Computed values

orthorhombic Mg3Ag3Al2 (Immm, #71) was studied in DFT-r2SCAN, where its bare conduction-electron plasma energy E_p equals 7.16 eV, its lowest unscreened intraband plasma energy over electric-field directions equals 6.72 eV, its energy of the lowest plasmon mode equals 10.08 eV, its −Re(ε)/Im(ε) at a wavelength of 633 nm equals 1.3, its absorptance averaged over the solar spectrum in the opaque limit equals 19 % and its luminous transmittance T_lum for a 10 nm thin film equals 18 %.
CsCoF6 (C2/m) was studied in r2SCAN+U shifted to the HSE06 gap, where its direct absorption edge (α = 1 μm⁻¹) equals 3.23 eV, its calculated E_onset − E_g equals 0.17 eV, its direct absorption edge (α = 10 μm⁻¹) equals 3.84 eV, its optical absorption coefficient for vertical transitions at a wavelength of 589 nm equals 0.00 per μm and its η_max of an ideal 0.5 μm thick solar cell (direct transitions only) equals 1.7 %.
orthorhombic Sr6MgAg2 (Immm, #71) was studied in DFT-r2SCAN, where its minimum Ag–Ag interatomic distance equals 2.94 angstrom, its nearest-neighbour bond length d(Sr–Ag) equals 3.25 angstrom, its nearest-neighbour bond length d(Mg–Ag) equals 3.47 angstrom and its nearest-neighbour bond length d(Sr–Mg) equals 3.64 angstrom.
monoclinic NaAg2PtCl8 (P2/m, #10) was studied in DFT-HSE06, where its size of the largest magnetic moment inside any silver atomic sphere equals 0.20 Bohr magnetons and its size of the largest magnetic moment inside any chlorine atomic sphere equals 0.19 Bohr magnetons.
Measurements on WCo3 (P63/mmc) find a volume of 11.69 Å³/atom (diffraction). Within DFT-r2SCAN, tetragonal WCo3 (I4/mmm, #139) is found to have a cell volume per atom of 11.5 Å3/atom.
Within DFT-r2SCAN, trigonal ScRu3Ga2 (P-3m1, #164) is found to have a density of electronic states at ε_F of 0.69 per eV per atom.
Li3Ag2NpS6 (C2/m) was studied in DFT-r2SCAN, where its nearest-neighbour bond length d(Ag–S) equals 2.55 angstrom, its nearest-neighbour bond length d(Np–S) equals 2.55 angstrom and its nearest-neighbour bond length d(Li–S) equals 2.56 angstrom.
Within DFT-r2SCAN, Sc3Zr3RhTe2 (P-62m) is found to have a worst-axis ρ_0λ of 50.8 ×10⁻¹⁶ Ω m².
Within DFT-r2SCAN, monoclinic Zr3Sn2S8 (C2/m, #12) is found to have a r2SCAN E_g w/o SOC of 0.66 eV.
monoclinic ordered Mg0.5Hg0.5Se (Cm, #8) was studied in r2SCAN+rVV10, where its 5d orbital population per Hg atom (occupied states) equals 9.9, its occupied Hg 5d band center relative to the valence band maximum equals -6.35 eV, its 4p orbital population per Se atom (occupied states) equals 5.2 and its occupied Se 4p band center relative to the valence band maximum equals -1.97 eV.
Within DFT-HSE06, rhombohedral C12H24N3O12Tb (R3, #146) (remark: 4f levels left out) is found to have a calculated band-gap energy of 6.64 eV.
Within r2SCAN+rVV10, tetragonal Ba2SrSnN (P4/mmm, #123) is found to have a 11 component of the elastic stiffness tensor in Voigt notation of 67.1 GPa, a 12 component of the elastic stiffness tensor in Voigt notation of 22.5 GPa, a 13 component of the elastic stiffness tensor in Voigt notation of 27.7 GPa, a 33 component of the elastic stiffness tensor in Voigt notation of 76.2 GPa, a 44 component of the elastic stiffness tensor in Voigt notation of 27.1 GPa and a 66 component of the elastic stiffness tensor in Voigt notation of 22.5 GPa.